DFT results

Experiment gives Ba2ZrO4 (I4/mmm) a = 4.205, c = 13.587 Å (diffraction).
Task: estimate the DFT-r2SCAN result for Ruddlesden-Popper Ba2ZrO4 [I4/mmm, tetragonal].
Answer: lattice constant a 4.197 Å, lattice parameter c 13.47 Å, crystallographic density D_x 6.017 g/cm^3, mean NN distance 2.256 Å and maximum first-shell bond length around barium 2.970 Å

Q: What does DFT-PBEsol give for Gd2Ir3Ga [R-3m, rhombohedral]?
A: The lattice constant a is 5.517 Å, the lattice parameter c is 12.03 Å, the crystallographic density D_x is 15.09 g/cm^3, the mean NN distance is 2.694 Å and the mean separation ⟨d⟩ between gadolinium and its 16 closest neighbors is 3.154 Å.

Q: What does DFT-r2SCAN give for Cd5SSe3Te [R3m, rhombohedral]?
A: The lattice constant a is 4.359 Å, the lattice parameter c is 53.46 Å, the crystallographic density D_x is 5.430 g/cm^3, the mean NN distance is 2.641 Å, the distance from sulfur to the closest atom in its first coordination shell is 2.537 Å and the maximum first-shell bond length around sulfur is 2.613 Å.

Q: What does DFT-HSE06 give for Ag2InBS4 [I-4, tetragonal]?
A: The lattice constant a is 5.672 Å, the lattice parameter c is 10.10 Å, the crystallographic density D_x is 4.801 g/cm^3, the mean NN distance is 2.165 Å and the mean separation ⟨d⟩ between silver and its 4 closest neighbors is 2.582 Å.

Q: What does DFT-r2SCAN give for Ga2Al2PAs3 [P3m1, trigonal]?
A: The lattice constant a is 3.964 Å, the lattice parameter c is 13.05 Å, the crystallographic density D_x is 4.198 g/cm^3 and the mean NN distance is 2.422 Å.

Task: estimate the DFT-HSE06 result for SnZrGe2O7 [C2, monoclinic].
Answer: lattice constant a 7.203 Å, b lattice parameter 8.808 Å, lattice parameter c 4.862 Å, crystallographic density D_x 5.118 g/cm^3, mean NN distance 1.820 Å and interaxial angle β in the conventional cell 100.7 °

Q: What does DFT-r2SCAN give for Hf4C2SbTe [P-6m2, hexagonal]?
A: The lattice constant a is 3.476 Å, the lattice parameter c is 13.35 Å, the crystallographic density D_x is 11.73 g/cm^3 and the mean NN distance is 2.481 Å.

Task: estimate the r2SCAN+D3(BJ) result for Pt3TeSe5 [P3m1, trigonal].
Answer: lattice constant a 3.790 Å, lattice parameter c 15.50 Å, crystallographic density D_x 9.545 g/cm^3 and mean NN distance 2.543 Å

Task: estimate the DFT-HSE06 result for B2NP [P3m1, trigonal] (at 8 GPa).
Answer: lattice constant a 2.840 Å, lattice parameter c 4.800 Å, crystallographic density D_x 3.297 g/cm^3, mean NN distance 1.670 Å, distance from nitrogen to the closest atom in its first coordination shell 1.576 Å and maximum first-shell bond length around nitrogen 1.708 Å

In experiments on ZnCN2 (I-42d), a = 8.805, c = 5.433 Å (293 K, diffraction).
Q: What does DFT-r2SCAN give for ZnCN2 [I-42d, tetragonal]?
A: The lattice constant a is 8.786 Å, the lattice parameter c is 5.411 Å, the crystallographic density D_x is 3.352 g/cm^3, the mean NN distance is 1.412 Å, the distance from nitrogen to the closest atom in its first coordination shell is 1.223 Å and the maximum first-shell bond length around nitrogen is 1.223 Å.

Task: estimate the DFT-r2SCAN result for InGa4As2Sb3 [R3m, rhombohedral] (+1.5% uniaxial strain along [0001]).
Answer: lattice constant a 4.260 Å, lattice parameter c 53.08 Å, crystallographic density D_x 5.427 g/cm^3, mean NN distance 2.572 Å, distance from indium to the closest atom in its first coordination shell 2.635 Å and maximum first-shell bond length around indium 2.864 Å

Task: estimate the DFT-r2SCAN result for WAlS4 [Cmmm, orthorhombic].
Answer: lattice constant a 7.914 Å, b lattice parameter 8.427 Å, lattice parameter c 3.426 Å, crystallographic density D_x 4.928 g/cm^3, mean NN distance 2.352 Å and mean separation ⟨d⟩ between sulfur and its 3 closest neighbors 2.393 Å